Calculated properties

Formula & Space group & System & Functional & Remark & Highest zone-center phonon frequency [cm-1] & observed \\
\hline
PtN2O2 & R-3m & +3% biaxial strain in the (0001) plane & r²SCAN+D3(BJ) & without LO-TO splitting & 2498 & - \\
Co2Si & Fm-3m & - & MACE-MPA-0 (machine-learned potential) & without LO-TO splitting & 354 & - \\
GaAlSeS & P3m1 & - & DFT-LDA & without LO-TO splitting & 439 & - \\
InGa₂B₂P₅ & R3m & - & PET-OMAD-S (machine-learned potential) & without LO-TO splitting & 717 & - \\
KSrMg4 & F-43m & - & DFT (PBEsol) & without LO-TO splitting & 230 & - \\
Cd3ZnSTe3 & R3m & -3% biaxial strain in the (11-20) plane & r2SCAN meta-GGA & without LO-TO splitting & 281 & - \\
Sc₂PBi & P6₃/mmc & - & PET-OMAD-S (machine-learned potential) & without LO-TO splitting & 333 & - \\
AuRhCu2 & P4/mmm & - & DFT (PBEsol) & without LO-TO splitting & 236 & - \\
FeC₄O₄ & Ibam & - & rVV10 & without LO-TO splitting & 2088 & - \\
LaPtSi & I4₁md & - & MACE-MPA-0 (machine-learned potential) & without LO-TO splitting & 279 & - \\
YZn₃Ru₂ & Cmmm & - & DFT (PBEsol) & without LO-TO splitting & 286 & - \\
Co₄Ni₄AsP₃ & I4mm & pressure: 2.5 GPa & PET-OMAD-S (machine-learned potential) & without LO-TO splitting & 487 & - \\
tetradymite-type Sb₂SeTe₂ & - & pressure: 1 GPa & rVV10 & without LO-TO splitting & 170 & Sb2SeTe2 (rhombohedral tetradymite-type, R-3m) at ambient pressure: highest zone-centre phonon = 168 cm⁻¹ (300 K, polarised micro-Raman) \\
Ti3Zn2Sn & P4/mmm & on the lattice of Ti3Zn2Ga & DFT (PBEsol) & without LO-TO splitting & 280 & - \\
IrGaGe & F-43m & - & SevenNet-l3i5 (machine-learned potential) & without LO-TO splitting & 177 & - \\
SrZnSi & P6₃/mmc & - & r2SCAN meta-GGA & without LO-TO splitting & 293 & - \\
Na₂HgGeTeSSe₂ & P1 & - & r2SCAN meta-GGA & without LO-TO splitting & 364 & - \\
W2AlC & P63/mmc & - & PET-MAD-S 1.6 (machine-learned potential) & without LO-TO splitting & 606 & - \\
chalcopyrite MgSiP₂ & - & - & r2SCAN meta-GGA & without LO-TO splitting & 481 & - \\
BaAu₂PbTe₄ & I222 & constrained to the BaAu₂GeTe₄ lattice & PET-MAD-S 1.6 (machine-learned potential) & doubtful: it relaxed to a cell whose proportions differ from the given one's by over 8%; without LO-TO splitting & 178 & - \\
VFe₃ & I4/mmm & - & r2SCAN meta-GGA & doubtful; without LO-TO splitting & 324 & - \\
YZnNS & R-3m & - & PET-OMAD-S+D3(BJ) (machine-learned potential) & without LO-TO splitting & 470 & - \\
CaCoGeSi₂ & I4mm & - & HSE06 hybrid DFT & without LO-TO splitting & 400 & - \\
KNaTl₂I₄ & P2/m & +3% strain along [100], no Poisson relaxation & DFT (PBEsol) & without LO-TO splitting & 121 & - \\
HfTi₃Mo₂Pt₂ & I4mm & biaxially strained by +2.4% in the (110) plane & DFT (PBEsol) & without LO-TO splitting & 280 & - \\
Ca₄As₂BrI & R-3m & strained +3% in shear between [11-20] and [1-100] & DFT (PBEsol) & without LO-TO splitting & 235 & - \\
Cs₂PbCl₂At₂ & I4/mmm & pressure: 3 GPa & HSE06 hybrid DFT & without LO-TO splitting & 181 & - \\
AgP₂ & P2₁/c & biaxially strained by +2% in the (100) plane & DFT (PBEsol) & without LO-TO splitting & 456 & - \\
SrPb₂Br₅Cl & Cm & - & DFT (PBEsol) & without LO-TO splitting & 183 & - \\
SrInClBr₂ & P2₁/m & biaxially strained by -2.4% in the (001) plane & DFT (PBEsol) & without LO-TO splitting & 194 & - \\
MgHgSn₂P₄ & I-4 & -1.6% uniaxial strain parallel to [001] & r2SCAN meta-GGA & without LO-TO splitting & 366 & - \\
SnGe₃ & R-3m & +3% strain along [11-20], no Poisson relaxation & r2SCAN meta-GGA & without LO-TO splitting & 271 & - \\